| Formula | Space group | Case | measured | Theory | Bulk modulus K [GPa] |
|---|---|---|---|---|---|
| HfS4Sn | P-3m1, #164 | at the lattice parameters of HfSnSe4 | - | PBE+D3(BJ) | 16 |
| wurtzite InP | - | - | InP (F-43m): bulk modulus = 72.5 GPa | GFN1-xTB (tight binding) | 68 |
| AsNb | I4_1md, #109 | at the lattice parameters of NbP | AsNb (tetragonal, I41md): bulk modulus = 180 GPa (high-pressure XRD) | DFT (PBEsol) | 267 |
| alpha-CsI3Pb | - | - | CsI3Pb (orthorhombic Pnma): bulk modulus = 27.7 GPa (298 K, synchrotron XRD) | PET-OMAD-S (machine-learned potential) | 16 |
| Ta | Im-3m | - | bulk modulus = 194 GPa (isothermal, pressure derivative fixed from ultrasonics, diamond anvil cell XRD) | DFT (PBE) | 191 |
| bcc Nb | - | - | bulk modulus = 170.3 GPa (bcc) | DFT (r2SCAN) | 179 |
| F3In | Pm-3m, #221 | - | - | BLYP | 86 |
| PtS2 | P-3m1, #164 | - | - | PBE+D3(BJ) | 61 |
| Co2GeNi2Si3 | Pm, #6 | - | - | PET-OMat-S (machine-learned potential) | 170 |
| Ga3P2As | Imm2 | - | - | PET-OMat-S (machine-learned potential) | 70 |
| Al2Y | Fd-3m, #227 | - | bulk modulus = 80 GPa | DFT (PBE) | 80 |
| MgO4SiZn | Imma, #74 | - | - | MACE-MPA-0 (machine-learned potential) | 168 |
| rock-salt PbSe | Fm-3m, #225 | - | bulk modulus = 48.5 GPa | DFT (PBEsol) | 54 |
| CrNb2Si6 | C222, #21 | - | - | PET-OMat-S (machine-learned potential) | 177 |
| Ag2ZnSnS4 | Pmn21 | - | - | DFT (r2SCAN) | 60 |
| BrCs2GeI5 | I4mm, #107 | - | - | DFT (LDA) | 18 |
| Na2O | Pn-3m, #224 | - | Na2O (Fm-3m): bulk modulus = 55.6 GPa (synchrotron powder X-ray diffraction in a diamond anvil cell) | PET-OMat-S (machine-learned potential) | 26 |
| alpha-quartz SiO2 | P3221 | - | bulk modulus = 36.5 GPa (quartz, isotropic polycrystalline average) | SevenNet-l3i5 (machine-learned potential) | 31 |
| Cs2CuAlBr6 | P4/mmm | - | - | PET-OMAD-S (machine-learned potential) | 25 |
| SrSe2 | I4/mcm | - | - | WC | 48 |
| Al6MoO12 | R-3, #148 | - | - | PET-OMat-S+D3(BJ) (machine-learned potential) | 224 |
| Pb2ZrRuO6 | Fm-3m | - | - | MACE-MPA-0 (machine-learned potential) | 162 |
| Al6N8SiZn | Pm, #6 | - | - | DFT (PBE) | 192 |
| rock-salt GaAs | Fm-3m | - | GaAs (zincblende, F-43m): bulk modulus = 75.5 GPa (300 K) | GFN1-xTB (tight binding) | 68 |
| langasite-type Ga3O14Si2Sr3Ta | - | - | - | DFT (r2SCAN) | 106 |
| Cu4LaPd | R3m, #160 | - | - | PET-OMat-S (machine-learned potential) | 96 |
| Ca2Ge | Fm-3m, #225 | - | - | DFT (PBEsol) | 37 |
| C3MoN3Ta5 | Imm2, #44 | - | - | PET-OMat-S (machine-learned potential) | 291 |
| ordered Si0.5Ge0.125Sn0.375 | P2, #3 | - | - | GFN1-xTB (tight binding) | 69 |
| ordered In0.5Ga0.5S | P6_3mc, #186 | - | - | PBE+D3(BJ) | 31 |
| rock-salt AlAs | Fm-3m, #225 | - | AlAs (zincblende, F-43m): bulk modulus = 77 GPa | DFT (PBE) | 82 |
| Ta3AlC4 | Cmmm | - | - | MACE-MPA-0 (machine-learned potential) | 320 |